Calculated properties

Q: What does TPSS give for CsCl-type LiPd in Pm-3m (+1% biaxial strain in the (111) plane)?
A: The volume is 13.1 Å³/atom.
When unstrained LiPd (Pm-3m) is measured, the volume is 13.19 Å³/atom (diffraction).

Task: estimate the DFT-r2SCAN result for Y2PtAu in Amm2.
Answer: volume 22.9 Å³/atom